Relaxed structures from a DFT study of Ru on Pb's site in PbS (Fm-3m)

They can include metastable forms and reference structures, such as a clean host or a free molecule. Learned potentials proposed many of the starting structures, and made any amorphous part.

A periodic cell (Pb26RuS27), relaxed in r2SCAN+rVV10:
54
Lattice="8.9129 0 -8.9129 0 8.9129 -8.9129 8.9129 8.9129 0" pbc="T T T"
Pb 11.882 11.855 -17.77
S 8.895 8.896 -15.377
Pb 6.056 8.92 -14.865
Pb 8.977 11.855 -14.867
S 11.842 11.873 -14.901
S 14.822 14.856 -14.938
Pb 8.977 6.013 -14.848
Pb 11.942 14.87 -14.807
S 5.872 8.895 -11.957
S 8.851 5.943 -11.916
S 11.788 8.898 -11.911
S 8.857 11.826 -11.911
S 14.795 11.848 -11.949
S 11.806 14.855 -11.922
Pb 8.954 2.953 -11.75
Pb 11.924 5.946 -11.835
Pb 5.996 5.963 -11.839
Pb 2.973 8.922 -11.781
Pb 8.962 8.939 -11.833
Pb 5.992 11.881 -11.842
Pb 11.93 11.902 -11.838
Pb 8.955 14.904 -11.769
S 8.876 2.447 -8.954
S 5.917 5.941 -8.982
S 11.807 5.95 -8.958
S 15.208 8.886 -8.989
S 5.919 11.821 -8.975
S 8.866 15.289 -8.967
Pb 6.082 2.951 -8.881
Pb 2.984 6.011 -8.857
S 2.458 8.895 -8.937
Pb 6.006 8.936 -8.876
S 8.915 8.94 -8.921
Pb 12.03 8.935 -8.88
S 11.806 11.835 -8.95
Pb 6.066 14.902 -8.879
Pb 8.983 6.062 -8.849
Pb 8.986 11.981 -8.846
S 5.916 2.928 -6.024
S 2.92 5.94 -5.997
S 8.873 5.949 -6.026
S 5.919 8.897 -6.039
S 11.814 8.909 -6.018
S 8.881 11.835 -6.023
Pb 3.028 2.977 -5.895
Pb 6 5.946 -5.911
Pb 2.984 8.923 -5.938
Pb 5.996 11.902 -5.906
Pb 8.954 8.935 -5.797
S 2.893 2.93 -3.002
S 5.879 5.935 -3.038
Pb 6.011 8.919 -2.908
S 8.84 8.89 -2.63
Ru 8.911 8.902 -0.009

A periodic cell (Pb26RuS27, charge +2, atomic moments summing to 1.7 μB), relaxed in r2SCAN+rVV10:
54
Lattice="8.9129 0 -8.9129 0 8.9129 -8.9129 8.9129 8.9129 0" pbc="T T T"
S 8.907 8.909 -15.359
S 11.895 11.87 -14.854
S 14.887 14.877 -14.905
Pb 14.847 11.903 -14.846
Pb 11.894 14.837 -14.847
S 8.887 5.975 -11.863
S 5.953 8.904 -11.882
Pb 8.934 8.919 -11.912
S 11.862 8.913 -11.865
Pb 11.895 11.906 -11.899
S 14.856 11.855 -11.887
Pb 14.855 14.832 -11.887
S 11.845 14.876 -11.86
Pb 8.92 2.948 -11.85
S 8.899 11.845 -11.847
Pb 8.929 14.884 -11.84
S 8.914 2.457 -8.915
Pb 11.838 2.947 -8.926
Pb 5.984 2.953 -8.914
S 5.971 5.972 -8.943
Pb 8.922 5.96 -8.907
S 11.846 5.974 -8.902
S 2.48 8.91 -8.924
Pb 5.921 8.915 -8.899
S 8.917 8.917 -8.918
Pb 11.912 8.916 -8.932
S 15.356 8.911 -8.913
S 5.982 11.845 -8.932
S 11.857 11.849 -8.896
Pb 8.913 11.886 -8.918
Pb 5.991 14.881 -8.906
Pb 11.851 14.878 -8.923
S 8.909 15.36 -8.923
S 5.986 2.947 -5.985
Pb 8.908 2.947 -5.993
S 2.971 5.97 -5.951
S 8.93 5.977 -5.992
Pb 2.952 8.916 -5.967
S 5.967 8.912 -5.975
S 11.877 8.917 -5.961
S 8.938 11.846 -5.978
Pb 8.913 14.875 -5.981
Pb 5.948 0.001 -5.946
Pb 2.976 2.991 -5.94
Pb 5.944 5.923 -5.934
Pb 8.903 8.916 -5.911
Pb 5.935 2.991 -2.985
Pb 2.983 5.924 -2.978
S 5.933 5.958 -2.984
Pb 5.968 8.917 -2.955
Pb 11.881 8.913 -2.974
S 2.939 2.949 -2.934
S 8.917 8.911 -2.487
Ru 8.918 8.911 -0.008

A periodic cell (Pb26RuS27, charge +4, atomic moments summing to 1.8 μB), relaxed in r2SCAN+rVV10:
54
Lattice="8.9129 0 -8.9129 0 8.9129 -8.9129 8.9129 8.9129 0" pbc="T T T"
S 8.909 8.909 -15.361
Pb 8.921 5.98 -14.862
Pb 8.904 11.835 -14.888
Pb 14.839 11.895 -14.86
S 14.892 14.858 -14.909
S 11.894 11.895 -14.85
Pb 11.899 14.844 -14.844
S 8.888 5.945 -11.869
S 5.959 8.901 -11.882
Pb 8.932 8.922 -11.914
S 11.863 8.912 -11.861
S 8.898 11.88 -11.861
Pb 11.884 11.897 -11.905
S 14.861 11.871 -11.887
Pb 14.857 14.85 -11.888
S 11.838 14.859 -11.853
S 8.913 2.425 -8.919
S 5.967 5.942 -8.944
S 11.859 5.944 -8.901
Pb 2.971 5.978 -8.911
Pb 8.926 5.965 -8.905
Pb 14.887 5.989 -8.907
Ru 0.003 8.911 -8.916
S 2.472 8.91 -8.922
Pb 5.921 8.92 -8.9
S 8.916 8.914 -8.917
Pb 11.91 8.908 -8.936
S 15.36 8.917 -8.917
Pb 2.945 11.838 -8.928
S 5.971 11.879 -8.935
Pb 8.905 11.864 -8.929
S 11.862 11.883 -8.891
Pb 14.86 11.852 -8.921
S 8.917 15.397 -8.92
S 5.993 2.968 -5.984
S 8.93 5.944 -5.976
Pb 2.958 8.909 -5.963
S 5.966 8.912 -5.977
S 11.873 8.924 -5.955
S 8.94 11.881 -5.969
Pb 5.937 0.002 -5.937
Pb 2.976 2.98 -5.944
Pb 5.944 5.93 -5.931
S 2.97 5.955 -5.949
Pb 8.899 8.907 -5.919
Pb 2.985 0.002 -2.983
Pb 5.932 2.982 -2.99
Pb 2.99 5.93 -2.974
S 5.934 5.931 -2.988
Pb 5.958 8.918 -2.961
Pb 8.912 11.85 -2.971
S 2.939 2.968 -2.927
Pb 8.928 5.99 -2.944
S 8.922 8.917 -2.473

A periodic cell (Pb26RuS27, charge -2, atomic moments summing to 1.8 μB), relaxed in r2SCAN+rVV10 with forces of up to 0.13 eV/Å left:
54
Lattice="8.9129 0 -8.9129 0 8.9129 -8.9129 8.9129 8.9129 0" pbc="T T T"
Pb 11.835 8.897 -14.865
Pb 8.919 11.867 -14.867
S 11.858 11.883 -14.898
S 14.836 14.869 -14.852
Pb 8.93 6.013 -14.845
S 8.893 8.943 -14.712
S 11.946 8.86 -11.952
S 12.001 14.72 -12.016
Pb 6.024 5.936 -11.876
S 8.953 5.892 -11.918
S 6.004 8.911 -11.878
Pb 8.9 8.922 -11.877
S 8.941 11.848 -11.86
Pb 11.904 11.814 -11.881
S 14.876 11.884 -11.883
Pb 8.948 2.98 -11.787
Pb 14.865 8.9 -11.832
Pb 5.966 11.882 -11.842
Pb 9.029 14.949 -11.793
Pb 11.783 17.683 -11.782
Ru 9.696 17.01 -9.702
S 11.913 5.888 -8.969
S 11.835 11.846 -8.964
Pb 11.803 14.951 -9.012
Pb 5.983 2.958 -8.896
Pb 11.817 2.974 -8.925
S 8.869 3.119 -8.889
S 5.984 5.949 -8.913
Pb 8.906 5.954 -8.901
Pb 14.857 6.016 -8.917
Pb 5.928 8.93 -8.914
Pb 11.878 8.923 -8.905
S 14.706 8.943 -8.899
S 2.884 8.954 -8.866
S 5.886 11.919 -8.907
Pb 8.906 11.898 -8.872
S 8.748 9.051 -8.758
S 8.836 14.925 -8.843
Pb 5.968 0.013 -5.967
S 2.953 5.928 -5.986
Pb 11.894 5.931 -6.011
S 8.897 5.954 -5.99
S 11.867 8.907 -6.01
S 5.911 2.999 -5.936
Pb 5.96 5.968 -5.944
S 5.905 8.94 -5.909
Pb 8.913 8.939 -5.929
Pb 5.961 11.883 -5.935
S 8.884 11.922 -5.909
Pb 11.868 11.88 -5.936
S 2.987 2.933 -3.01
Pb 3.013 5.914 -3.001
S 5.965 5.929 -2.972
S 8.864 8.964 -2.887

A periodic cell (Pb26RuS27, charge -4), relaxed in r2SCAN+rVV10 with forces of up to 0.11 eV/Å left:
54
Lattice="8.9129 0 -8.9129 0 8.9129 -8.9129 8.9129 8.9129 0" pbc="T T T"
Pb 8.926 6.019 -14.855
S 11.865 11.885 -14.935
Pb 8.909 11.878 -14.834
S 14.855 14.84 -14.834
S 8.898 8.952 -14.688
S 11.98 8.858 -11.981
S 12.056 14.699 -12.048
S 8.966 5.835 -11.907
Pb 6.029 5.925 -11.885
S 6.057 8.924 -11.901
Pb 8.918 8.916 -11.855
Pb 11.892 11.818 -11.893
S 14.933 11.899 -11.865
Pb 14.894 8.903 -11.817
S 8.991 11.798 -11.827
Pb 5.995 11.878 -11.846
Pb 11.759 17.677 -11.77
Pb 9.069 15.014 -11.71
Ru 9.786 17.139 -9.818
Pb 11.7 15.014 -9.086
S 11.916 5.83 -8.962
S 11.829 11.8 -8.994
S 5.986 5.936 -8.89
Pb 8.878 5.949 -8.886
Pb 14.857 6.017 -8.922
Pb 5.838 8.934 -8.918
Pb 11.852 8.911 -8.923
S 14.679 8.937 -8.894
S 5.878 11.915 -8.894
Pb 14.836 11.875 -8.901
Pb 8.878 11.959 -8.867
S 8.803 3.119 -8.806
S 2.88 8.919 -8.816
S 8.848 15.105 -8.844
S 8.7 9.113 -8.716
S 11.904 8.909 -6.06
Pb 5.957 0.013 -5.953
S 2.968 5.919 -5.97
Pb 11.876 5.92 -6.033
Pb 5.952 5.987 -5.951
S 8.915 5.952 -5.988
Pb 2.91 8.895 -5.992
Pb 11.857 11.874 -5.988
S 5.918 3.004 -5.917
S 5.915 8.93 -5.91
Pb 8.918 8.942 -5.857
Pb 5.944 11.868 -5.942
S 8.893 11.93 -5.879
S 3.068 2.938 -3.068
Pb 3.007 5.916 -3.011
S 5.975 5.934 -2.94
S 8.81 8.922 -2.915
Pb 0.076 2.87 -2.829
Pb 2.828 2.86 -0.073

A periodic cell (Pb26RuS27, charge -3, atomic moments summing to 1.1 μB), relaxed in r2SCAN+rVV10 with forces of up to 0.15 eV/Å left:
54
Lattice="8.9129 0 -8.9129 0 8.9129 -8.9129 8.9129 8.9129 0" pbc="T T T"
Pb 8.938 6.027 -14.856
Pb 11.821 8.899 -14.889
Pb 8.92 11.867 -14.857
S 11.842 11.886 -14.909
S 14.848 14.847 -14.849
S 8.885 8.949 -14.698
S 11.964 8.86 -11.972
S 12.015 14.697 -12.036
Pb 6.022 5.938 -11.88
S 8.945 5.866 -11.933
S 6.038 8.912 -11.9
Pb 8.907 8.927 -11.867
Pb 11.912 11.805 -11.883
S 14.898 11.889 -11.889
Pb 8.962 2.963 -11.777
Pb 14.886 8.903 -11.815
S 8.955 11.834 -11.847
Pb 5.974 11.876 -11.84
Pb 9.041 14.972 -11.768
Pb 11.763 17.649 -11.772
Ru 9.758 17.045 -9.71
S 11.918 5.862 -8.97
S 11.826 11.813 -8.98
Pb 11.757 14.969 -9.044
Pb 5.965 2.959 -8.89
Pb 11.815 2.96 -8.928
S 8.851 3.127 -8.871
S 5.991 5.943 -8.903
Pb 8.899 5.969 -8.897
Pb 14.862 6.028 -8.914
Pb 5.882 8.937 -8.918
Pb 11.867 8.919 -8.914
S 14.691 8.941 -8.896
S 5.876 11.921 -8.915
Pb 8.902 11.924 -8.866
S 8.833 14.966 -8.871
S 2.881 8.965 -8.837
S 8.72 9.072 -8.725
Pb 5.955 0.023 -5.952
S 2.961 5.918 -5.985
Pb 11.901 5.941 -6.016
S 8.899 5.953 -5.999
S 11.894 8.904 -6.049
S 5.901 3 -5.941
Pb 5.957 5.98 -5.946
S 5.912 8.929 -5.917
Pb 8.924 8.942 -5.887
Pb 5.957 11.877 -5.928
S 8.871 11.934 -5.89
Pb 11.874 11.869 -5.946
S 3.001 2.936 -3.026
Pb 3.019 5.92 -3.006
S 5.961 5.924 -2.966
S 8.837 8.926 -2.865

A periodic cell (Pb26RuS27, charge -1, atomic moments summing to 0.9 μB), relaxed in r2SCAN+rVV10:
54
Lattice="8.9129 0 -8.9129 0 8.9129 -8.9129 8.9129 8.9129 0" pbc="T T T"
Pb 8.934 5.984 -14.851
Pb 8.932 11.847 -14.853
S 11.826 11.897 -14.912
S 14.806 14.881 -14.9
Pb 11.85 8.907 -14.841
S 8.899 8.917 -14.713
S 11.924 14.737 -12.015
S 8.898 5.85 -11.941
Pb 6.011 5.929 -11.873
S 5.997 8.888 -11.905
Pb 8.889 8.909 -11.904
S 11.959 8.857 -11.925
S 8.896 11.834 -11.897
Pb 11.933 11.825 -11.883
S 14.842 11.864 -11.915
Pb 8.958 2.931 -11.759
Pb 14.868 8.892 -11.835
Pb 5.973 11.866 -11.846
Pb 9.016 14.85 -11.844
Pb 11.824 17.682 -11.81
Ru 9.836 17.061 -9.468
S 5.913 5.961 -8.972
S 11.836 5.961 -9.009
S 5.874 11.933 -8.953
S 11.801 11.904 -8.992
Pb 11.899 14.865 -8.983
S 8.79 15.018 -8.979
Pb 6.008 2.952 -8.881
Pb 11.866 3.035 -8.893
S 8.858 3.147 -8.916
Pb 8.907 5.949 -8.89
Pb 14.85 6.044 -8.907
Pb 11.898 8.944 -8.894
Pb 5.952 8.954 -8.906
S 14.718 8.953 -8.936
S 2.959 9.084 -8.866
Pb 8.916 11.905 -8.851
S 8.812 9.069 -8.704
S 2.915 5.94 -6.062
S 5.892 2.994 -5.978
Pb 11.912 5.948 -5.966
S 8.855 5.952 -5.981
S 11.857 8.908 -5.975
Pb 14.876 8.928 -5.989
Pb 2.977 2.946 -5.911
Pb 5.967 5.964 -5.944
S 5.898 8.937 -5.941
Pb 8.9 8.936 -5.915
Pb 5.979 11.88 -5.917
S 8.864 11.919 -5.942
S 2.944 2.9 -3.02
Pb 3.014 5.909 -3.003
S 5.941 5.911 -3.03
S 8.936 8.806 -2.61

A periodic cell (Pb26RuS27, charge -1, atomic moments summing to 2.6 μB), relaxed in r2SCAN+rVV10 with forces of up to 0.11 eV/Å left:
54
Lattice="8.9129 0 -8.9129 0 8.9129 -8.9129 8.9129 8.9129 0" pbc="T T T"
Pb 8.941 6.001 -14.864
Pb 5.994 8.922 -14.873
Pb 8.942 11.827 -14.872
S 11.834 11.886 -14.892
Pb 11.918 14.848 -14.866
S 14.82 14.857 -14.882
Pb 11.859 8.894 -14.839
S 8.884 8.915 -14.747
S 11.905 14.752 -11.975
Pb 5.988 5.938 -11.858
S 8.915 5.882 -11.923
S 5.966 8.889 -11.887
Pb 8.889 8.901 -11.911
S 11.912 8.853 -11.916
Pb 11.929 11.838 -11.868
S 8.885 11.858 -11.9
S 14.829 11.872 -11.911
Pb 8.958 14.779 -11.898
Pb 8.949 2.947 -11.781
Pb 14.869 8.899 -11.823
Pb 5.966 11.856 -11.83
Pb 11.82 17.712 -11.824
Ru 9.769 17.248 -9.649
S 11.854 5.931 -8.981
S 11.819 11.895 -8.965
S 8.874 15.068 -8.964
Pb 6.013 2.954 -8.872
Pb 11.873 2.995 -8.887
S 8.862 3.134 -8.917
S 5.914 5.944 -8.948
Pb 8.921 5.929 -8.885
Pb 14.91 6.033 -8.886
Pb 11.919 8.929 -8.879
S 14.746 8.935 -8.912
Pb 5.958 8.95 -8.895
S 5.882 11.92 -8.938
Pb 8.923 11.927 -8.851
Pb 11.877 14.862 -8.939
S 2.953 9.002 -8.825
S 8.806 9.073 -8.786
S 5.898 2.986 -5.97
S 2.92 5.923 -6.015
S 8.863 5.928 -5.965
S 11.852 8.904 -5.983
Pb 2.989 2.947 -5.91
Pb 5.967 5.97 -5.927
S 5.892 8.926 -5.926
Pb 8.928 8.936 -5.929
Pb 5.972 11.877 -5.908
S 8.866 11.912 -5.941
S 2.934 2.904 -3.002
Pb 3.015 5.907 -2.973
S 5.954 5.913 -3
S 8.85 8.889 -2.865

A periodic cell (Pb26RuS27, charge +1, atomic moments summing to 0.9 μB), relaxed in r2SCAN+rVV10 with forces of up to 0.11 eV/Å left:
54
Lattice="8.9129 0 -8.9129 0 8.9129 -8.9129 8.9129 8.9129 0" pbc="T T T"
Pb 11.873 11.881 -17.786
S 8.893 8.904 -15.368
Pb 11.887 8.923 -14.857
Pb 8.962 11.881 -14.872
S 11.851 11.853 -14.892
S 14.829 14.863 -14.921
Pb 6.011 8.925 -14.848
Pb 14.901 11.905 -14.819
Pb 11.929 14.855 -14.814
S 8.859 5.957 -11.911
S 5.895 8.898 -11.934
S 11.827 8.899 -11.906
S 8.866 11.807 -11.905
S 14.811 11.836 -11.931
S 11.817 14.865 -11.908
Pb 8.958 2.975 -11.763
Pb 6.001 5.946 -11.829
Pb 11.921 5.942 -11.838
Pb 2.987 8.928 -11.823
Pb 8.971 8.938 -11.842
Pb 14.918 8.919 -11.823
Pb 5.991 11.898 -11.838
Pb 11.926 11.905 -11.844
Pb 8.952 14.88 -11.783
S 5.915 5.952 -8.965
S 5.923 11.807 -8.958
S 8.874 15.282 -8.957
S 8.888 2.492 -8.943
Pb 6.067 2.97 -8.876
Pb 2.978 5.985 -8.863
Pb 8.971 6.016 -8.857
S 11.806 5.966 -8.947
S 2.452 8.902 -8.935
Pb 5.999 8.936 -8.864
S 8.925 8.93 -8.907
Pb 11.944 8.935 -8.902
S 15.284 8.888 -8.942
S 11.807 11.826 -8.933
Pb 8.966 11.97 -8.864
Pb 6.048 14.882 -8.878
S 5.923 2.926 -6.005
S 2.927 5.956 -5.99
S 8.878 5.967 -6.02
S 5.92 8.9 -5.996
S 11.844 8.914 -5.984
S 8.893 11.828 -6.021
Pb 3.022 3.008 -5.894
Pb 5.994 5.945 -5.909
Pb 0.054 5.987 -5.938
Pb 8.934 8.936 -5.897
S 2.909 2.926 -2.991
S 5.892 5.951 -3.023
S 8.886 8.888 -2.533
Ru 8.894 8.905 -0.016

A periodic cell (Pb26RuS27, charge +3, atomic moments summing to 2.5 μB), relaxed in r2SCAN+rVV10:
54
Lattice="8.9129 0 -8.9129 0 8.9129 -8.9129 8.9129 8.9129 0" pbc="T T T"
S 8.914 8.911 -15.36
Pb 8.92 5.97 -14.868
Pb 8.914 11.852 -14.88
S 11.893 11.874 -14.853
Pb 14.842 11.903 -14.856
S 14.889 14.872 -14.906
Pb 11.898 14.833 -14.849
S 8.89 5.957 -11.872
S 5.949 8.905 -11.887
Pb 8.94 8.921 -11.898
S 11.865 8.912 -11.87
S 8.898 11.864 -11.861
Pb 11.891 11.903 -11.903
S 14.856 11.856 -11.892
Pb 14.853 14.837 -11.892
S 11.839 14.873 -11.857
S 8.918 2.426 -8.916
Pb 2.965 5.97 -8.911
S 5.963 5.955 -8.942
Pb 8.928 5.977 -8.905
S 11.856 5.958 -8.904
Pb 14.88 5.973 -8.914
S 2.474 8.913 -8.919
Pb 5.937 8.921 -8.894
S 8.916 8.914 -8.917
Pb 11.897 8.909 -8.938
S 15.354 8.911 -8.92
Pb 2.955 11.854 -8.919
S 5.971 11.865 -8.935
Pb 8.907 11.854 -8.924
S 11.863 11.868 -8.895
Pb 14.87 11.859 -8.919
S 8.912 15.397 -8.922
S 5.988 2.953 -5.982
S 8.93 5.959 -5.978
Pb 2.96 8.916 -5.961
S 5.962 8.913 -5.968
S 11.879 8.92 -5.954
S 8.937 11.866 -5.968
Pb 5.944 0 -5.945
Pb 2.981 2.992 -5.937
Pb 5.942 5.925 -5.928
S 2.972 5.969 -5.948
Pb 8.894 8.909 -5.934
Pb 2.978 0.003 -2.975
Pb 5.935 2.995 -2.983
Pb 2.991 5.924 -2.976
S 5.934 5.95 -2.987
Pb 8.92 5.976 -2.95
Pb 5.959 8.912 -2.96
Pb 8.916 11.859 -2.963
S 2.938 2.953 -2.933
S 8.914 8.913 -2.48
Ru 8.914 8.912 -0.006

A periodic cell (Pb26RuS27, charge -1, atomic moments summing to 2.4 μB), relaxed in r2SCAN+rVV10 with forces of up to 0.10 eV/Å left:
54
Lattice="8.9129 0 -8.9129 0 8.9129 -8.9129 8.9129 8.9129 0" pbc="T T T"
Pb 11.857 8.922 -14.822
S 11.883 11.914 -14.814
S 14.869 14.87 -14.827
S 8.908 8.93 -14.736
Pb 11.829 5.956 -11.889
S 5.912 8.929 -11.862
Pb 8.853 8.926 -11.916
Pb 14.811 8.921 -11.874
Pb 11.822 11.889 -11.89
Pb 17.773 11.891 -11.935
Pb 14.808 14.888 -11.923
S 8.909 5.959 -11.821
S 11.859 8.933 -11.842
S 8.908 11.911 -11.813
S 14.866 11.911 -11.844
S 11.879 14.882 -11.836
S 8.998 2.361 -8.951
Pb 14.888 11.816 -8.956
S 8.996 15.512 -8.955
S 11.902 5.948 -8.871
S 5.994 5.958 -8.883
Pb 8.863 5.992 -8.928
Pb 5.916 8.915 -8.934
Pb 11.915 8.923 -8.871
S 14.752 8.925 -8.897
Pb 8.866 11.829 -8.93
S 6.002 11.889 -8.882
S 11.903 11.907 -8.871
Pb 11.866 14.877 -8.934
S 2.952 8.928 -8.772
S 8.814 8.92 -8.802
Pb 8.896 2.884 -6.103
Pb 8.898 14.963 -6.104
Pb 5.914 5.969 -5.973
Pb 11.853 5.978 -5.958
Pb 14.841 8.921 -5.973
Pb 5.906 11.872 -5.974
Pb 11.852 11.866 -5.965
S 5.96 2.995 -5.913
S 2.97 5.947 -5.901
S 8.921 5.963 -5.934
S 5.914 8.932 -5.891
Pb 8.901 8.922 -5.926
S 11.877 8.929 -5.896
S 8.924 11.91 -5.941
Pb 5.896 2.955 -3.016
Pb 8.865 5.953 -3.009
S 2.972 2.987 -2.924
S 5.952 5.947 -2.936
S 8.791 8.932 -2.93
Pb 11.744 8.924 -2.865
Ru 0.652 0.021 -0.632
Pb 2.955 2.975 -0.023
Pb 5.998 6.029 -0.042

A periodic cell (Pb26RuS27, charge -3, atomic moments summing to 1.1 μB), relaxed in r2SCAN+rVV10:
54
Lattice="8.9129 0 -8.9129 0 8.9129 -8.9129 8.9129 8.9129 0" pbc="T T T"
S 8.927 8.997 -15.019
S 11.871 11.831 -14.845
Pb 11.917 14.802 -14.803
S 14.871 14.81 -14.817
S 5.916 8.92 -11.889
Pb 8.876 8.911 -11.885
S 8.905 11.897 -11.911
S 14.851 11.87 -11.865
S 11.895 14.804 -11.858
Pb 8.909 2.974 -11.834
Pb 5.961 5.94 -11.836
S 8.915 5.941 -11.787
Pb 11.889 5.929 -11.803
S 11.872 8.874 -11.84
Pb 14.877 8.903 -11.835
Pb 5.956 11.889 -11.846
Pb 11.851 11.863 -11.848
S 8.753 14.833 -9.055
S 8.753 9.018 -9.041
Pb 5.962 2.977 -8.892
Pb 11.777 2.965 -8.889
S 8.875 3.097 -8.926
S 6.013 5.941 -8.882
Pb 8.9 5.946 -8.904
S 11.899 5.89 -8.874
Pb 14.849 6.008 -8.859
Pb 5.912 8.911 -8.924
Pb 11.871 8.922 -8.906
S 2.763 8.995 -8.881
S 14.704 8.951 -8.92
S 11.854 11.83 -8.902
S 5.902 11.897 -8.896
Pb 8.904 11.912 -8.903
Pb 2.848 6.075 -8.729
Ru 0.72 7.857 -8.15
Pb 8.915 2.965 -6.02
Pb 0.163 6.074 -6.028
Pb 2.864 8.783 -6.027
Pb 14.873 8.877 -6
Pb 5.953 11.864 -5.95
S 5.936 2.924 -5.916
Pb 6 5.928 -5.918
S 8.939 5.887 -5.905
S 5.97 8.878 -5.932
Pb 8.898 8.921 -5.934
S 11.927 8.865 -5.882
S 8.903 11.834 -5.95
Pb 11.893 11.802 -5.919
S 3.099 5.787 -5.8
S 8.884 8.952 -3.096
S 2.972 2.92 -2.962
Pb 8.944 6.003 -2.958
S 5.94 5.939 -2.947
Pb 11.797 8.876 -2.931

A periodic cell (Pb63RuS64), relaxed in r2SCAN+rVV10 with forces of up to 0.10 eV/Å left:
128
Lattice="-11.8838 0 11.8838 0 11.8838 11.8838 -11.8838 11.8838 0" pbc="T T T"
S -11.843 11.898 2.513
Pb -11.831 8.997 2.95
Pb -5.876 2.986 3.021
S -2.913 2.98 3.011
Pb -8.861 5.972 3.023
S -5.892 5.959 3.02
S -8.87 8.939 3.014
Pb -14.735 11.901 2.953
Pb -8.865 2.986 6.009
S -5.893 2.986 5.992
Pb -11.832 5.962 5.998
S -8.865 5.96 5.993
Pb -5.889 5.96 5.996
S -2.922 5.958 5.991
Pb -14.802 8.933 5.983
S -11.835 8.944 5.991
Pb -8.86 8.933 5.987
S -5.894 8.931 5.991
Pb -2.92 8.928 6.005
Pb -17.769 11.899 6
S -14.8 11.902 5.989
S -8.883 11.902 5.989
Pb -14.797 14.871 5.985
S -11.835 14.858 5.989
Pb -11.829 11.907 6.08
Pb -11.832 8.906 8.944
Pb -14.827 11.904 8.941
S -11.832 11.904 8.911
Pb -8.828 11.902 8.938
Pb -11.834 14.905 8.937
Pb -11.834 2.924 9.033
S -8.873 2.98 8.971
Pb -14.803 5.949 8.965
Pb -8.861 5.949 8.971
S -11.837 5.958 8.979
S -5.895 5.959 8.963
Pb -17.786 8.932 8.966
S -14.811 8.927 8.957
S -8.861 8.929 8.961
Pb -5.88 8.928 8.965
S -2.914 8.94 8.971
Pb -20.815 11.902 9.033
S -17.78 11.902 8.969
S -5.891 11.902 8.975
Pb -17.784 14.871 8.972
S -14.811 14.878 8.958
S -8.861 14.876 8.961
S -11.836 17.848 8.979
Pb -14.803 17.855 8.966
S -11.843 2.51 11.926
Pb -14.735 2.923 11.934
Pb -17.77 5.962 11.937
S -14.791 5.958 11.933
Pb -11.827 6.032 11.942
S -8.887 5.955 11.936
S -17.778 8.943 11.934
Pb -14.824 8.906 11.937
S -11.83 8.883 11.939
Pb -8.827 8.898 11.938
S -5.885 8.946 11.933
Pb -20.819 8.996 11.938
Ru -23.724 11.901 11.928
S -21.253 11.898 11.925
Pb -17.689 11.906 11.94
S -14.857 11.904 11.937
S -8.839 11.903 11.936
Pb -5.926 11.905 11.944
S -2.506 11.896 11.923
Pb -20.817 14.804 11.939
S -17.78 14.858 11.934
Pb -14.832 14.905 11.936
S -11.83 14.91 11.939
Pb -8.822 14.909 11.939
S -5.883 14.854 11.934
Pb -17.774 17.839 11.937
S -14.789 17.849 11.933
Pb -11.826 17.802 11.942
S -8.888 17.85 11.935
Pb -14.734 20.876 11.936
S -11.845 21.254 11.924
Pb -11.806 11.912 11.965
Pb -20.811 11.902 14.841
Pb -23.712 14.803 14.835
Pb -14.799 5.949 14.909
S -11.834 5.956 14.882
Pb -17.782 8.932 14.909
S -14.807 8.929 14.908
Pb -11.831 8.899 14.942
S -8.86 8.929 14.909
S -17.78 11.901 14.886
Pb -14.83 11.902 14.941
S -11.832 11.903 14.929
Pb -8.821 11.902 14.948
S -5.888 11.902 14.887
S -20.754 14.865 14.899
Pb -17.785 14.87 14.903
S -14.808 14.876 14.908
Pb -11.83 14.909 14.948
S -8.86 14.875 14.908
Pb -20.746 17.829 14.906
S -17.776 17.843 14.904
Pb -14.799 17.858 14.908
S -11.833 17.85 14.88
Pb -17.759 20.817 14.908
S -14.797 20.824 14.895
Pb -11.825 11.904 17.846
S -11.835 8.946 17.884
Pb -17.777 11.898 17.876
S -14.794 11.902 17.879
S -8.882 11.902 17.881
Pb -20.749 14.87 17.867
S -17.777 14.871 17.875
Pb -14.8 14.875 17.891
S -11.835 14.854 17.886
Pb -23.716 17.839 17.879
S -20.749 17.843 17.877
Pb -17.774 17.847 17.878
S -14.806 17.844 17.874
Pb -20.745 20.817 17.893
S -17.777 20.817 17.876
S -17.779 17.844 20.847
Pb -14.743 11.902 20.911
Pb -17.762 14.875 20.853
S -14.8 14.864 20.853
Pb -20.745 17.858 20.853
S -20.758 20.823 20.856
Pb -23.717 20.876 20.918
S -11.846 11.896 21.258
